DFT results

Within HSE06, Ag2GeS3 (Cmc21) is found to have a theoretical bandgap of 1.63 eV. Experiment gives it an optical gap of 2.04 eV (extrapolated as for an indirect gap, at an unstated temperature, by diffuse reflectance, on a polycrystalline sample).

Ca2 Ga2 S5 (Pbca) was studied in r2SCAN, where its total magnetic moment per atom equals 0.00 μB/atom.